formula; symmetry; system; method; remark; result; experiment
BaSr2Ca2O5; C2/m; -; hybrid DFT (HSE06); -; formation energy -2.76 eV per atom; -
SrPdAl3; I4mm; -; vdW-DF3-opt1; -; formation energy -0.57 eV per atom; -
Mg2YNi2; I4/mmm; -; DFT (LDA); -; formation energy -0.18 eV per atom; -
HfTiTa4; F-43m; -; DFT (PBEsol); without LO-TO splitting; highest zone-center phonon frequency 249 cm⁻¹; -
α-SnSe; Pnma; +6.75% shear strain between [010] and [100]; optB88-vdW; doubtful: the k-points may have missed a band edge, or a crossing of bands; computed smallest direct gap 0.914 eV; unstrained SnSe (orthorhombic (GeS-type, Pnma)): smallest direct gap = 1.07 eV (single crystal, 20 K, photoreflectance)
Sc2GeTe; P63/mmc; -; HISS; without LO-TO splitting; highest zone-center phonon frequency 285 cm⁻¹; -
B19 VPt; Pmma; -; LAK; -; mean Fermi velocity 3.247 10⁵ m/s; -
Ba2GeO4; I4/mmm; on the lattice of Ba2SnO4; GW (G₀W₀@PBEsol); -; computed band gap 3.53 eV; -
MgSnO3; Pnma; -; DFT (PBEsol); without LO-TO splitting; highest zone-center phonon frequency 691 cm⁻¹; -
Sc3CuO6; P-1; +3% biaxial strain in the (010) plane, other dimensions held; DD-r²SCANH; -; computed band gap 2.10 eV; -
Al7N2P4As; R3m; on the lattice of Ga7N2P4As; DFT (r2SCAN); -; lowest optical phonon at the zone centre (negative if imaginary) 54.00 cm⁻¹; -
zinc-blende SiC; -; +1.5% biaxial strain in the (110) plane, other dimensions held; DFT (r2SCAN); -; "mean distance to the nearest neighbour 1.899 Å; shortest distance from Si to its first shell of neighbours 1.899 Å; longest distance from Si to its first shell of neighbours 1.912 Å"; -
In3GaN4; Cm; -; DFT (r2SCAN); -; volume 14.5 Å³ per atom; -
CaZn2TeO6; R3; -; DFT (PBEsol); -; computed smallest direct gap 2.027 eV; -
wurtzite GaN; P63mc; +2.4% uniaxial strain along [11-20]; PET-OMat-S (machine-learned potential); -; "energy relative to the unstrained cell 6.166 meV/atom; uniaxial stress, positive in tension 6.721 GPa"; -
CuNiCo4; F-43m; -; DFT (r2SCAN); -; "density of states within about 0.2 eV of the Fermi level 0.906 states/eV per atom; spin polarisation near the Fermi level -70.38 %; largest spin moment on one atom 2.006 μB"; -